BaSn2Te3 in P-3m1 (P3m1 order with 17% unlike pairs) was studied in r2SCAN0 (remark: doubtful: it includes the strain energy of another functional's geometry), where its energy relative to the P-3m1 ordering with 33% unlike pairs equals -12.42 meV atom⁻¹.
Within PET-MAD-S 1.6 (machine-learned potential), PdSiSe in Pca2_1 is found to have a softest optical mode frequency at q = 0 (negative if unstable) of 104.8 cm⁻¹.
UB12 in Fm-3m was studied in r2SCAN-L, where its volume per atom equals 7.9 Å^3/atom. Experiment gives UB12 (Fm-3m) a volume of 8.01 Å³/atom (diffraction).
lanthanum monobismuthide (LaBi) in P4/mmm (at 1.5 gigapascals) was studied in r²SCAN, where its relative volume variation equals -2.568 %.
MnAu9Cu2 in P4/mmm (at 5 GPa) was studied in r²SCAN, where its DOS within ~0.4 eV of E_F equals 0.316 states/eV per atom, its degree of spin polarisation around E_F equals -18.61 % and its max. atomic spin moment m_s equals 4.281 Bohr magnetons.
Ti2Ni3 in Cmcm (+3% uniaxial strain along [100]) was studied in MEAM (force field) (remark: doubtful: it relaxed to a cell whose proportions differ from the given one's by over 8%), where its strain energy equals 2.016 meV atom⁻¹ and its applied uniaxial stress (σ > 0 for tension) equals 1.525 GPa.
Within M06-SX, NiFr2H4 in I4/mmm is found to have a computed E_gap of 2.84 eV.
Within mBEEF, NbW2Se6 in Cm (remark: doubtful: it includes the strain energy of another functional's geometry) is found to have an E_f of -0.56 eV atom⁻¹.
Within r²SCAN, Cr4W4Ta in I4/mmm (biaxial ε_∥ = -2%, (001) plane) is found to have a DOS within ~0.2 eV of E_F of 0.477 states/eV per atom and a direction-averaged in-plane stress σ_ip (positive for tension) of -11.11 GPa.
Within PET-OMat-S (machine-learned potential), Mg2Mn4Se4TeS in Cm is found to have a volume per atom of 26.5 Å^3/atom.
gadolinium aluminum garnet (Gd3Al5O12) was studied in HSE, where its max. atomic spin moment m_s equals 6.940 Bohr magnetons.
Within LDA, pentatitanium trisilicide (Ti5Si3) in P6_3/mcm is found to have a computed E_gap of 0.00 eV. In the lab, it shows a band gap of 0 eV (metallic, no gap).
Within GGA-PBEsol, NaSc2SbO6 in R3 is found to have a computed smallest direct gap of 3.476 eV.
Gd2CoAl4Si2 in I4/mmm (+3% shear strain between [110] and [001]) was studied in r²SCAN, where its DOS within ~0.2 eV of E_F equals 0.305 states/eV per atom, its degree of spin polarisation around E_F equals -18.51 % and its max. atomic spin moment m_s equals 6.864 Bohr magnetons.
BiLa4Te3 in Cmmm was studied in GGA-PBEsol, where its volume per atom equals 33.3 Å^3/atom.
Within HSE, ScPb2TaO6 in P4/mmm (at 16 GPa) is found to have a computed smallest direct gap of 2.953 eV.
ordered Ta0.5Nb0.5S2 in P-3m1 (biaxial ε_∥ = +1%, (0001) plane) was studied in r2SCAN+D3(BJ), where its volume per atom equals 19.5 Å^3/atom.
SnTa2O6 in C2/c was studied in r²SCAN, where its volume per atom equals 13.0 Å^3/atom. Experiment gives SnTa2O6 (Cc) a volume of 12.85 Å³/atom (diffraction).
Within PET-OMat-S (machine-learned potential), Pt3Ni in P4/mmm is found to have an E_f of -0.06 eV atom⁻¹.
Within r2SCAN+rVV10, h-boron nitride in P6_3/mmc ((0001) in-plane biaxial strain of -4.5%, no out-of-plane cell relaxation) is found to have a computed E_gap of 4.55 eV. In the lab, unstrained BN (hexagonal, P63/mmc) shows a band gap of 6.4 eV (approximate).
Within vdW-DF-C09, Pd8Ta in I4/mmm is found to have an E_f of -0.34 eV atom⁻¹.
o-Ni4B3 (at 3 gigapascals) was studied in SCAN, where its DOS within ~0.4 eV of E_F equals 0.323 states/eV per atom.
Within optB88-vdW, CoIrSr2Si2 in P-4m2 is found to have a volume per atom of 22.6 Å^3/atom.
Within HSE, Al4GaAs2Sb3 in I-4m2 (biaxial ε_∥ = -1.5%, (001) plane) is found to have a unit cell dimension a of 4.161 Å, a c lattice constant of 30.28 Å, a volumetric mass density of 4.389 g/cm^3, a mean NN distance of 2.560 Å, a smallest first-neighbour distance of arsenic of 2.490 Å and a maximum distance from As to its first-shell neighbors of 2.499 Å.